Sn4SiGe5 [R3m], at 2 GPa
functional: DFT (PBEsol)
remark: without LO-TO splitting
top zone-centre optical mode: 368 cm^-1

TiTa2B4 [Immm]
functional: DFT (PBEsol)
remark: without LO-TO splitting
top zone-centre optical mode: 876 cm^-1

AlB3N3As [R3m]
functional: r2SCAN meta-GGA
remark: without LO-TO splitting
top zone-centre optical mode: 1165 cm^-1

In3O2 [R-3m]
functional: PET-OMAD-S (machine-learned potential)
remark: without LO-TO splitting
top zone-centre optical mode: 351 cm^-1

Cu2CdI4 [I-42m]
functional: DFT-LDA
remark: without LO-TO splitting
top zone-centre optical mode: 161 cm^-1

tetragonal BiTaTi2 [P4/mmm]
functional: r2SCAN meta-GGA
remark: without LO-TO splitting
top zone-centre optical mode: 243 cm^-1

tetragonal CdCuHf [P4/nmm]
functional: HSE06 hybrid DFT
remark: without LO-TO splitting
top zone-centre optical mode: 192 cm^-1

Lu3FeSb [Pm-3m]
functional: DFT (PBEsol)
remark: without LO-TO splitting
top zone-centre optical mode: 185 cm^-1

hexagonal AgTeTl [P-6m2]
functional: r2SCAN meta-GGA
remark: without LO-TO splitting
top zone-centre optical mode: 143 cm^-1

monoclinic Se4Sn2Te2Ti [C2/m]
functional: r2SCAN+D3(BJ)
remark: without LO-TO splitting
top zone-centre optical mode: 253 cm^-1

rhombohedral In2LaO6Sc [R-3], lattice parameters set to LaAlIn2O6 values
functional: optPBE-vdW
remark: without LO-TO splitting
top zone-centre optical mode: 642 cm^-1

cubic AlCu2V [Fm-3m]
functional: PET-OMat-S (machine-learned potential)
remark: without LO-TO splitting
top zone-centre optical mode: 281 cm^-1

tetragonal AgCuGeHgTe4 [I-4]
functional: PET-OMat-S (machine-learned potential)
remark: without LO-TO splitting
top zone-centre optical mode: 206 cm^-1

CaZnOTe [P63mc]
functional: DFT (PBEsol)
remark: without LO-TO splitting
top zone-centre optical mode: 570 cm^-1

BaMgAu2Ga [I-4m2]
functional: PET-OMat-S (machine-learned potential)
remark: without LO-TO splitting
top zone-centre optical mode: 218 cm^-1

rhombohedral AlBiMg2O6 [R3]
functional: SevenNet-l3i5 (machine-learned potential)
remark: without LO-TO splitting
top zone-centre optical mode: 632 cm^-1

T′-lanthanum copper oxide [I4/mmm]
functional: HISS
remark: without LO-TO splitting
top zone-centre optical mode: 522 cm^-1
experimental value: La2CuO4 (Cmce): highest zone-centre phonon = 684 cm⁻¹ (10 K, infrared reflectance with Kramers-Kronig analysis)

rhombohedral AuO3Ta [R-3c]
functional: N12
remark: without LO-TO splitting
top zone-centre optical mode: 884 cm^-1

cubic AlCrMnW [F-43m]
functional: MACE-MPA-0 (machine-learned potential)
remark: without LO-TO splitting
top zone-centre optical mode: 349 cm^-1

tetragonal Ag5Ti [P4/mmm]
functional: HSE06 hybrid DFT
remark: doubtful: a missing or small moment may come from starting with too little spin, or none; without LO-TO splitting
top zone-centre optical mode: 208 cm^-1

trigonal Al3AsNP [P3m1], under 8 GPa
functional: DFT (PBEsol)
remark: without LO-TO splitting
top zone-centre optical mode: 706 cm^-1

tetragonal As2CaK2Mg [P-4m2]
functional: r2SCAN meta-GGA
remark: without LO-TO splitting
top zone-centre optical mode: 259 cm^-1

rhombohedral Ga2N [R-3m]
functional: GFN1-xTB (tight binding)
remark: without LO-TO splitting
top zone-centre optical mode: 232 cm^-1

CsRb2MgBr5 [Immm], +1.5% biaxial strain in the (100) plane, other dimensions held
functional: DFT (PBEsol)
remark: without LO-TO splitting
top zone-centre optical mode: 240 cm^-1

La4SnGe3 [Cm], -1% biaxial strain in the (010) plane
functional: r2SCAN meta-GGA
remark: without LO-TO splitting
top zone-centre optical mode: 170 cm^-1

NaLiAgP [F-43m]
functional: DFT-LDA
remark: without LO-TO splitting
top zone-centre optical mode: 308 cm^-1

B19 PdTi, (100) plane strained biaxially by -1.2%
functional: r2SCAN meta-GGA
remark: without LO-TO splitting
top zone-centre optical mode: 247 cm^-1

zinc-blende cadmium(II) selenide [F-43m]
functional: N12
remark: without LO-TO splitting
top zone-centre optical mode: 161 cm^-1
experimental value: zone-centre TO phonon = 169 cm⁻¹ (zincblende, 300 K)

Mg3CdTe4 [P-43m], -1.5% uniaxial strain along [111]
functional: r2SCAN meta-GGA
remark: without LO-TO splitting
top zone-centre optical mode: 273 cm^-1

V2SiMoC4 [P3m1], -1.5% biaxial strain in the (0001) plane, other dimensions held
functional: DFT (PBEsol)
remark: without LO-TO splitting
top zone-centre optical mode: 780 cm^-1

hexagonal Sc3Sn [P63/mmc]
functional: SevenNet-l3i5 (machine-learned potential)
remark: without LO-TO splitting
top zone-centre optical mode: 209 cm^-1

tetragonal IrSc2 [I4/mmm]
functional: HSE06 hybrid DFT
remark: without LO-TO splitting
top zone-centre optical mode: 291 cm^-1